| Crystal | Symmetry | Functional | Result | observed |
|---|---|---|---|---|
| orthorhombic Cd3AsAt3 | Amm2 | r²SCAN+rVV10 | V/N 38.4 A^3/atom | - |
| α-B | R-3m | r²SCAN | V/N 7.2 A^3/atom | volume 7.32 Å³/atom (diffraction) |
| monoclinic CsWOF5 | Cm | DD-r²SCANH with spin-orbit coupling | computed band gap 8.85 eV | - |
| orthorhombic TlAuF4 | Immm | HSE | computed Eg^dir 3.66 eV | - |
| cubic dipotassium hexafluororhenate | Fm-3m | GGA-PBE | V/N 17.8 A^3/atom | K2ReF6 (P-3m1): volume 15.34 Å³/atom (diffraction) |
| monoclinic rhenium oxide trichloride | C2/m | r²SCAN+rVV10 | bulk modulus B0 35 GPa | - |
| orthorhombic CuVF8 | P21212 | r²SCAN+U | volumetric mass density 3.80 g/cm^3; E_hull (compound itself excluded from the hull) 19 meV atom⁻¹ | - |
| cubic YRh2Sn | Fm-3m | r²SCAN | computed band gap 0.00 eV | - |
| antifluorite dilithium sulfide | Fm-3m | GGA-PBEsol | formation energy -1.36 eV atom⁻¹ | formation enthalpy -446 kJ/mol (298 K) |
| GeNb3S6 | P63/mcm | HSE | computed band gap 0.00 eV | - |
| cubic RbCoBr3 | Pm-3m | r²SCAN+U | volumetric mass density 4.46 g/cm^3; E_hull (compound itself excluded from the hull) 60 meV atom⁻¹ | - |
| La2Hf2Ta2N5 | R-3m | r²SCAN | V/N 13.9 A^3/atom | - |
| trigonal Ce2Ni2Sn7As9 | P-3m1 | r²SCAN | formation energy -0.39 eV atom⁻¹ | - |
| perovskite rubidium trifluoromanganate | - | HSE | computed Eg^dir 5.56 eV; volumetric mass density 4.25 g/cm^3 | density 4.31 g/cm³ |
| hexagonal rubidium cadmium tribromide | P63/mmc | HSE | computed band gap 3.97 eV | - |
| tetragonal Cs2AgCuTe4 | I-4m2 | r²SCAN | formation energy -0.58 eV atom⁻¹ | - |
| cubic Os3Al | Fm-3m | r²SCAN | V/N 14.2 A^3/atom | - |
| trigonal Ba2RhTaSe6 | P-3m1 | r²SCAN+rVV10 | V/N 25.8 A^3/atom | - |
| orthorhombic LaIrIn | Pnma | r²SCAN | formation energy -0.78 eV atom⁻¹ | - |
| CuO | I4/mmm | r²SCAN linear response | magnon bandwidth from linear-response theory 422 meV; paramagnetic Curie temperature θp from linear-response theory -258 K; spin-wave speed c from linear-response exchange parameters 151.2 km s⁻¹ | - |
| RhVF6 | R-3 | r²SCAN+U | volumetric mass density 4.63 g/cm^3; E_hull (compound itself excluded from the hull) 7 meV atom⁻¹ | - |
| Cs2Ba4I9 | P-1 | r²SCAN+rVV10 | first-step mass loss due to I release 45.4 % | - |
| orthorhombic CuRhCl4 | Imma | r²SCAN | V/N 21.5 A^3/atom | - |
| orthorhombic ScCrP | Pnma | r²SCAN | largest atomic magnetic moment 2.77 Bohr magnetons; net magnetization 0.00 T; magnitude of the spin polarization at the Fermi level 0.0 %; ferromagnetic stabilization energy relative to the lowest competing magnetic order -244 meV per magnetic atom | - |